DFT results

According to PBEsol, TaW2Mo3 (space group Pm) (+0.75% uniaxial strain along [100]) has a lattice parameter a of 2.764 angstrom, a b lattice parameter of 4.453 angstrom, a c-axis length of 7.728 angstrom, a mass per unit volume of 14.61 g/cm^3, an average nearest-neighbor distance of 2.704 angstrom and a shortest Mo–neighbor distance in the first coordination shell of 2.679 angstrom. According to PBE+U, Sr2WVO6 (space group Fm-3m) has a lattice parameter a of 8.075 angstrom. At the PBEsol level, AsCoO3 (space group P4mm) (at 6 GPa) shows a lattice parameter a of 3.541 angstrom, a c-axis length of 3.942 angstrom, a mass per unit volume of 6.110 g/cm^3, an average nearest-neighbor distance of 1.868 angstrom and a mean bond length between the As site and its 4 nearest neighbours of 2.117 angstrom. In the lab, Na0.5Li0.5VO3 (C2/c) shows a = 10.184, b = 9.067, c = 5.832 Å (X-ray diffraction, on the paper's own axes). According to PBEsol, ordered Na0.5Li0.5VO3 (space group C2/c) (+1% biaxial strain in the (001) plane) has a lattice parameter a of 10.11 angstrom, a b lattice parameter of 10.14 angstrom, a c-axis length of 5.762 angstrom, a mass per unit volume of 2.765 g/cm^3, an average nearest-neighbor distance of 1.781 angstrom and a shortest V–neighbor distance in the first coordination shell of 1.651 angstrom. At the PBEsol level, RhCo (space group P63/mmc) shows a lattice parameter a of 2.610 angstrom, a c-axis length of 8.313 angstrom, a mass per unit volume of 10.96 g/cm^3 and an average nearest-neighbor distance of 2.567 angstrom. According to PBE, ordered InGa0.5Al0.5O3 (space group Cm) (-2.4% uniaxial strain along [100]) has a lattice parameter a of 12.03 angstrom, a b lattice parameter of 3.179 angstrom, a c-axis length of 6.516 angstrom, a mass per unit volume of 5.850 g/cm^3, an average nearest-neighbor distance of 1.956 angstrom and a shortest In–neighbor distance in the first coordination shell of 2.000 angstrom. At the PBE+U level, Rb2V2Sb2O7 (space group P-3m1) shows a lattice parameter a of 6.035 angstrom and a c-axis length of 8.707 angstrom. At the PBE level, InGaO3 (space group Cm) (-1.5% biaxial strain in the (100) plane) shows a lattice parameter a of 12.82 angstrom, a b lattice parameter of 3.177 angstrom, a c-axis length of 6.349 angstrom, a mass per unit volume of 6.186 g/cm^3, an average nearest-neighbor distance of 1.971 angstrom and a shortest Ga–neighbor distance in the first coordination shell of 1.897 angstrom. According to PBE, La5NiPb3 (space group P63/mcm) has a lattice parameter a of 9.661 angstrom and a c-axis length of 7.173 angstrom. According to PBE+U, Na3LiMnO3 (space group Cc) has a lattice parameter a of 10.91 angstrom, a b lattice parameter of 5.765 angstrom, a c-axis length of 8.328 angstrom and a β angle of the conventional unit cell of 111.8 degrees. According to PBEsol, a sheet of TaS2 has a lattice parameter a of 3.327 angstrom, an average nearest-neighbor distance of 2.457 angstrom, a separation of the outermost nuclei along the surface normal of 3.066 angstrom, a shortest S–neighbor distance in the first coordination shell of 2.457 angstrom and a longest S–X distance (X = first-shell neighbor) of 2.457 angstrom. In experiments on SiO2 (C2221), a = 5.034, b = 8.755, c = 8.212 Å (diffraction, on the paper's own axes). In experiments on unstrained SiO2 (α-tridymite, C2221), the density is 2.26 g/cm³ (natural mineral). At the PBE level, orthorhombic tridymite (SiO2) (space group C2221) (+0.8% uniaxial strain along [100]) shows a lattice parameter a of 5.083 angstrom, a b lattice parameter of 8.900 angstrom, a c-axis length of 8.410 angstrom, a mass per unit volume of 2.098 g/cm^3, an average nearest-neighbor distance of 1.620 angstrom and a shortest O–neighbor distance in the first coordination shell of 1.616 angstrom. Experimentally, AuCu (P4/mmm) has a = 2.8, c = 3.67 Å (diffraction). Experimentally, AuCu (tetra-auricupride, P4/mmm) has a density of 15.03 g/cm³. At the PBE level, L10 AuCu (space group P4/mmm) shows a lattice parameter a of 2.832 angstrom, a c-axis length of 3.740 angstrom, a mass per unit volume of 14.42 g/cm^3 and an average nearest-neighbor distance of 2.740 angstrom. At the PBEsol level, CuAu-ordered GaP0.5As0.5 (space group P-4m2) (+1% uniaxial strain along [001]) shows a lattice parameter a of 3.911 angstrom, a c-axis length of 5.601 angstrom, a mass per unit volume of 4.756 g/cm^3, an average nearest-neighbor distance of 2.391 angstrom, a shortest Ga–neighbor distance in the first coordination shell of 2.376 angstrom and a longest Ga–X distance (X = first-shell neighbor) of 2.435 angstrom. According to PBEsol, La2FeAlO6 (space group R-3) (-0.5% biaxial strain in the (0001) plane) has a lattice parameter a of 5.336 angstrom, a c-axis length of 13.04 angstrom, a mass per unit volume of 7.071 g/cm^3, an average nearest-neighbor distance of 2.003 angstrom, a shortest La–neighbor distance in the first coordination shell of 2.468 angstrom and a longest La–X distance (X = first-shell neighbor) of 2.468 angstrom. At the LDA level, FeNiB2 (space group Amm2) (-2.4% uniaxial strain along [010]) shows a lattice parameter a of 3.035 angstrom, a b lattice parameter of 2.739 angstrom, a c-axis length of 7.224 angstrom, a mass per unit volume of 7.530 g/cm^3, an average nearest-neighbor distance of 1.948 angstrom and a shortest B–neighbor distance in the first coordination shell of 1.846 angstrom. At the PBE+D3(BJ) level, ordered WSe1.25Te0.75 (space group Cm) (+1.6% biaxial strain in the (100) plane) shows a lattice parameter a of 26.95 angstrom, a b lattice parameter of 3.415 angstrom, a c-axis length of 5.894 angstrom, a mass per unit volume of 9.454 g/cm^3, an average nearest-neighbor distance of 2.591 angstrom and a shortest W–neighbor distance in the first coordination shell of 2.543 angstrom. According to PBE+U, Cs2Cr4O7 (space group Cm) has a lattice parameter a of 5.341 angstrom, a b lattice parameter of 9.616 angstrom, a c-axis length of 7.112 angstrom and a β angle of the conventional unit cell of 91.70 degrees. According to PBEsol, ordered Sn0.5Si0.5C (space group R3m) has a lattice parameter a of 3.323 angstrom, a c-axis length of 16.38 angstrom, a mass per unit volume of 5.435 g/cm^3 and an average nearest-neighbor distance of 1.951 angstrom. According to PBE, Pt4Co2Ge3 (space group Amm2) (-1% biaxial strain in the (001) plane) has a lattice parameter a of 3.639 angstrom, a b lattice parameter of 10.80 angstrom, a c-axis length of 6.651 angstrom, a mass per unit volume of 14.18 g/cm^3, an average nearest-neighbor distance of 2.433 angstrom and a shortest Ge–neighbor distance in the first coordination shell of 2.367 angstrom. According to LDA, CsHgSbSe3 (space group Cmc21) has a lattice parameter a of 4.219 angstrom, a b lattice parameter of 15.24 angstrom, a c-axis length of 11.10 angstrom, a mass per unit volume of 6.439 g/cm^3, an average nearest-neighbor distance of 2.776 angstrom and a shortest Cs–neighbor distance in the first coordination shell of 3.512 angstrom. According to PBE, ordered Ba0.5Sr0.5RuO3 (space group Imm2) (-2.4% biaxial strain in the (001) plane) has a lattice parameter a of 5.527 angstrom, a b lattice parameter of 7.805 angstrom, a c-axis length of 5.821 angstrom, a mass per unit volume of 6.918 g/cm^3, an average nearest-neighbor distance of 2.112 angstrom and a shortest Sr–neighbor distance in the first coordination shell of 2.550 angstrom. According to r²SCAN, LaLuTaNbO8 (space group P2) (+2% biaxial strain in the (010) plane) has a lattice parameter a of 5.282 angstrom, a b lattice parameter of 5.462 angstrom, a c-axis length of 5.479 angstrom, a mass per unit volume of 7.561 g/cm^3, an average nearest-neighbor distance of 1.999 angstrom and a shortest Nb–neighbor distance in the first coordination shell of 1.867 angstrom. According to PBEsol, B3NP2 (space group Imm2) has a lattice parameter a of 2.992 angstrom, a b lattice parameter of 9.012 angstrom, a c-axis length of 4.235 angstrom, a mass per unit volume of 3.153 g/cm^3, an average nearest-neighbor distance of 1.715 angstrom and a shortest N–neighbor distance in the first coordination shell of 1.573 angstrom. According to PBE, Pb2SbTaO6 (space group P4/mmm) (at 8 GPa) has a lattice parameter a of 4.101 angstrom, a c-axis length of 8.276 angstrom, a mass per unit volume of 9.702 g/cm^3, an average nearest-neighbor distance of 2.189 angstrom and a mean bond length between the Sb site and its 6 nearest neighbours of 2.093 angstrom. According to r²SCAN, ordered Ta0.25Nb0.75P (space group Pmm2) has a lattice parameter a of 3.332 angstrom, a b lattice parameter of 3.337 angstrom, a c-axis length of 11.43 angstrom, a mass per unit volume of 7.628 g/cm^3, an average nearest-neighbor distance of 2.534 angstrom and a shortest Ta–neighbor distance in the first coordination shell of 2.529 angstrom. According to r²SCAN+D3(BJ), AlB3N3As (space group P3m1) (at 2 GPa) has a lattice parameter a of 2.657 angstrom, a c-axis length of 13.88 angstrom, a mass per unit volume of 3.452 g/cm^3, an average nearest-neighbor distance of 1.751 angstrom, a shortest As–neighbor distance in the first coordination shell of 2.171 angstrom and a longest As–X distance (X = first-shell neighbor) of 2.171 angstrom. At the PBE level, CdPbS2 (space group P4/mmm) (at 4 GPa) shows a lattice parameter a of 4.004 angstrom, a c-axis length of 5.649 angstrom, a mass per unit volume of 7.036 g/cm^3 and an average nearest-neighbor distance of 2.824 angstrom. According to r²SCAN, AuAg12In3 (space group Pmmm) (+1.6% uniaxial strain along [010]) has a lattice parameter a of 4.149 angstrom, a b lattice parameter of 6.007 angstrom, a c-axis length of 11.69 angstrom, a mass per unit volume of 10.46 g/cm^3, an average nearest-neighbor distance of 2.907 angstrom and a shortest Ag–neighbor distance in the first coordination shell of 2.871 angstrom. At the PBE level, InGaN2 (space group P3m1) shows a lattice parameter a of 3.398 angstrom, a c-axis length of 22.25 angstrom, a mass per unit volume of 6.345 g/cm^3 and an average nearest-neighbor distance of 2.033 angstrom. Experimentally, Ba3Nb2O8 (R-3m) has a = 6.048, c = 21.289 Å (diffraction). According to PBEsol, palmierite-type Ba3Nb2O8 has a lattice parameter a of 6.017 angstrom, a c-axis length of 21.28 angstrom, a mass per unit volume of 5.419 g/cm^3, an average nearest-neighbor distance of 2.025 angstrom, a shortest O–neighbor distance in the first coordination shell of 1.835 angstrom and a longest O–X distance (X = first-shell neighbor) of 1.851 angstrom. At the PBEsol level, Ni5AuZn6 (space group Pmmm) (-0.5% uniaxial strain along [100]) shows a lattice parameter a of 3.366 angstrom, a b lattice parameter of 5.363 angstrom, a c-axis length of 8.048 angstrom, a mass per unit volume of 10.09 g/cm^3, an average nearest-neighbor distance of 2.506 angstrom and a shortest Zn–neighbor distance in the first coordination shell of 2.475 angstrom.